{"compound": "Sc3RuAl2", "space_group": "P4/mmm", "system": "substitutional Fe on the Ru site, substitution level 1/4", "method": "r²SCAN", "lattice parameter a [Å]": 3.299, "c-axis length [Å]": 10.02, "avg. dopant–NN distance (8 neighbors) [Å]": 2.748, "relative change in mean atomic volume [%]": -0.564}
{"compound": "A15 Ta3Au", "space_group": "Pm-3n", "system": "substitutional Mo on the Ta site, substitution level 1/24", "method": "r²SCAN", "lattice parameter a [Å]": 5.202, "avg. dopant–NN distance (14 neighbors) [Å]": 3.007, "relative change in mean atomic volume [%]": -0.432}
{"compound": "Ni6InSb", "space_group": "P4/mmm", "system": "substitutional Mn on the Ni site (next to 4 In and 8 Ni), substitution level 1/24", "method": "r²SCAN", "lattice parameter a [Å]": 3.717, "c-axis length [Å]": 7.347, "avg. dopant–NN distance (12 neighbors) [Å]": 2.654, "relative change in mean atomic volume [%]": 1.096}
{"compound": "NbS (niobium(II) sulfide)", "space_group": "P3m1", "system": "substitutional Pd on the Nb site, substitution level 1/18", "method": "r²SCAN", "lattice parameter a [Å]": 3.311, "c-axis length [Å]": 3.319, "avg. dopant–NN distance (6 neighbors) [Å]": 2.579, "relative change in mean atomic volume [%]": 0.801}
{"compound": "WPd3", "space_group": "I4/mmm", "method": "r²SCAN", "lattice parameter a [Å]": 3.854, "c-axis length [Å]": 7.989}
{"compound": "SrCaCu2As2", "space_group": "P-3m1", "system": "substitutional Si on the As site, substitution level 1/8", "method": "r²SCAN", "lattice parameter a [Å]": 4.180, "c-axis length [Å]": 8.359, "avg. dopant–NN distance (3 neighbors) [Å]": 2.342, "relative change in mean atomic volume [%]": 0.284}
{"compound": "infinite-layer SrCuO2", "system": "substitutional Ni on the Cu site, substitution level 1/8", "method": "r²SCAN", "lattice parameter a [Å]": 3.894, "c-axis length [Å]": 3.456, "avg. dopant–NN distance (4 neighbors) [Å]": 1.916, "relative change in mean atomic volume [%]": -0.348}
{"compound": "Nb3Ga2C", "space_group": "P4_132", "system": "substitutional vanadium on the Nb site, substitution level 1/12", "method": "r²SCAN", "lattice parameter a [Å]": 7.025, "avg. dopant–NN distance (2 neighbors) [Å]": 2.097, "relative change in mean atomic volume [%]": -1.390}
{"compound": "IrRh4", "space_group": "R-3m", "system": "substitutional Pd on the Rh site (next to 3 Ir and 9 Rh), substitution level 1/28", "method": "r²SCAN", "lattice parameter a [Å]": 2.695, "c-axis length [Å]": 33.02, "avg. dopant–NN distance (12 neighbors) [Å]": 2.716, "relative change in mean atomic volume [%]": 0.227}
{"compound": "Fe3Ni7", "space_group": "C2/m", "method": "r²SCAN", "lattice parameter a [Å]": 12.76, "lattice constant b [Å]": 3.534, "c-axis length [Å]": 4.964, "ρ_calc [g/cm³]": 8.781, "avg. NN distance rNN [Å]": 2.463, "∠(a, c) of the conventional cell [°]": 102.1}
{"compound": "MgCd3SeTe3", "space_group": "Pmm2", "method": "r²SCAN", "lattice parameter a [Å]": 4.549, "lattice constant b [Å]": 4.559, "c-axis length [Å]": 12.72}
{"compound": "6R-tantalum(IV) selenide", "system": "substitutional Ru on the Ta site (site 1 of 2), substitution level 1/8", "method": "r²SCAN+D3(BJ)", "lattice parameter a [Å]": 3.457, "c-axis length [Å]": 38.01, "avg. dopant–NN distance (6 neighbors) [Å]": 2.543, "relative change in mean atomic volume [%]": 0.025}
{"compound": "NbMo3Se4Te4", "space_group": "P3m1", "system": "substitutional Fe on the Mo site (next to 6 Te), dopant: Fe, 8.33%", "method": "rVV10", "lattice parameter a [Å]": 3.511, "c-axis length [Å]": 27.13, "avg. dopant–NN distance (6 neighbors) [Å]": 2.668, "relative change in mean atomic volume [%]": -0.382}
{"compound": "Sn2Ge2S3Se5", "space_group": "P3m1", "system": "substitutional Bi on the Sn site (next to 6 Se), substitution level 1/6", "method": "r²SCAN+D3(BJ)", "lattice parameter a [Å]": 3.662, "c-axis length [Å]": 24.33, "avg. dopant–NN distance (6 neighbors) [Å]": 2.796, "relative change in mean atomic volume [%]": 1.067}
{"compound": "MnAl (manganese aluminum)", "space_group": "P4/mmm", "system": "substitutional Ga on the Al site, dopant: Ga, 5%", "method": "PBEsol", "lattice parameter a [Å]": 2.725, "c-axis length [Å]": 3.430, "avg. dopant–NN distance (12 neighbors) [Å]": 2.627, "relative change in mean atomic volume [%]": -0.071}
{"compound": "CdZn7S8", "space_group": "Pm", "system": "Se substituting for S (site 6 of 8), 1 in 16", "method": "r²SCAN", "lattice parameter a [Å]": 6.690, "lattice constant b [Å]": 3.855, "c-axis length [Å]": 12.69, "avg. dopant–NN distance (4 neighbors) [Å]": 2.459, "relative change in mean atomic volume [%]": 0.950}
{"compound": "CaCoPdGe2", "space_group": "I-4m2", "method": "PBEsol", "lattice parameter a [Å]": 4.073, "c-axis length [Å]": 10.28, "ρ_calc [g/cm³]": 6.829, "avg. NN distance rNN [Å]": 2.558, "shortest nearest-neighbor distance [Å]": 2.410}
{"compound": "TaNb2Al", "space_group": "P4/mmm", "method": "r²SCAN", "lattice parameter a [Å]": 3.396, "c-axis length [Å]": 6.043, "ρ_calc [g/cm³]": 9.383, "avg. NN distance rNN [Å]": 2.827, "shortest nearest-neighbor distance [Å]": 2.817}
{"compound": "D022 VPd3", "observed": "a = 3.847, c = 7.753 Å (D022)", "method": "PBEsol", "lattice parameter a [Å]": 3.814, "c-axis length [Å]": 7.706}
{"compound": "GdNiAl", "space_group": "P-62m", "observed": "a = 7.013, c = 3.914 Å (polycrystal, powder X-ray diffraction)", "method": "PBEsol", "lattice parameter a [Å]": 6.896, "c-axis length [Å]": 3.891, "ρ_calc [g/cm³]": 7.552, "avg. NN distance rNN [Å]": 2.671, "mean separation ⟨d⟩ between aluminum and its 12 closest neighbors [Å]": 2.910}
{"compound": "V2CoNi2Si4", "space_group": "P3m1", "system": "substitutional Au on the Ni site (next to 2 Si and 6 V), substitution level 1/8", "method": "PBEsol", "lattice parameter a [Å]": 3.671, "c-axis length [Å]": 10.41, "avg. dopant–NN distance (8 neighbors) [Å]": 2.737, "relative change in mean atomic volume [%]": 2.135}
{"compound": "D019 Fe3Ge", "space_group": "P63/mmc", "observed": "a = 5.19, c = 4.22 Å (hexagonal D0_19 (ε))", "method": "PBEsol", "lattice parameter a [Å]": 5.056, "c-axis length [Å]": 4.143}
{"compound": "NaInTiF6", "space_group": "P312", "system": "substitutional O on the F site, substitution level 1/18", "method": "HSE06", "lattice parameter a [Å]": 5.722, "c-axis length [Å]": 5.690, "average distance from the dopant site to its nearest neighbor [Å]": 1.795, "relative change in mean atomic volume [%]": -1.416}
{"compound": "Fe4CoPdNi2", "space_group": "Pm", "method": "PBEsol", "lattice parameter a [Å]": 6.674, "lattice constant b [Å]": 2.624, "c-axis length [Å]": 10.61}